Computed values

Co6Mn [P-3m1] was studied in PET-OMat-S (machine-learned potential) (remark: without LO-TO splitting), where its top zone-centre optical mode equals 274 cm^-1.
Within PET-MAD-S 1.6 (machine-learned potential), Sn$_3$SSe$_2$ [Immm] (remark: without LO-TO splitting) is found to have a top zone-centre optical mode of 162 cm^-1.
Within PBEsol, aluminum antimonide (AlSb) [Pa-3] (remark: without LO-TO splitting) is found to have a top zone-centre optical mode of 297 cm^-1. Measurements on AlSb (F-43m) find a highest zone-centre phonon of 319 cm⁻¹ (infrared reststrahlen reflectivity).
Within PBE, a sheet of MoSe2 (remark: without LO-TO splitting) is found to have a top zone-centre optical mode of 343 cm^-1.
Within GFN1-xTB (tight binding), SiSn [R-3m] (remark: without LO-TO splitting) is found to have a top zone-centre optical mode of 399 cm^-1.
Ru2CoSn [Fm-3m] was studied in PBEsol (remark: without LO-TO splitting), where its top zone-centre optical mode equals 228 cm^-1.
NiIr$_3$GeSi$_3$ [Pm] was studied in SevenNet-l3i5 (machine-learned potential) (remark: without LO-TO splitting), where its top zone-centre optical mode equals 392 cm^-1.
Within SevenNet-0 (machine-learned potential), GeBiSbS$_4$ [I-4m2] (remark: without LO-TO splitting) is found to have a top zone-centre optical mode of 235 cm^-1.
Cu$_3$TeS$_3$Cl [R3m] was studied in r2SCAN (remark: without LO-TO splitting), where its top zone-centre optical mode equals 355 cm^-1. In the lab, it shows a highest zone-centre phonon of 359 cm⁻¹ (powder, Raman).
ordered Ge$_{0.5}$Si$_{0.5}$O$_2$ [Cmmm] (+1.5% (001) biaxial strain, out-of-plane dimension fixed) was studied in rigid-ion Morse (force field) (remark: without LO-TO splitting), where its top zone-centre optical mode equals 967 cm^-1.
AlAg [Pmmn] was studied in PBE (remark: without LO-TO splitting), where its top zone-centre optical mode equals 278 cm^-1.
Within PBEsol, ZnPbSe$_2$ [R-3m] (biaxially strained by -2.4% in the (0001) plane) (remark: without LO-TO splitting) is found to have a top zone-centre optical mode of 167 cm^-1.
Within PBE, Ta$_2$CSi [R-3m] (remark: without LO-TO splitting) is found to have a top zone-centre optical mode of 685 cm^-1.
Sr2ZrSnO6 [I4/m] was studied in rigid-ion Morse (force field) (remark: without LO-TO splitting), where its top zone-centre optical mode equals 903 cm^-1.
tin dioxide (SnO$_2$) [P4$_2$/nmc] was studied in r2SCAN (remark: doubtful: two programs disagree under PBEsol; without LO-TO splitting), where its top zone-centre optical mode equals 736 cm^-1. In experiments on SnO2 (rutile (cassiterite), P42/mnm), the highest zone-centre phonon is 773 cm⁻¹ (Raman).
Within PET-OMAD-S+D3(BJ) (machine-learned potential), PbSi$_5$N$_8$ [Pm] (remark: without LO-TO splitting) is found to have a top zone-centre optical mode of 1004 cm^-1.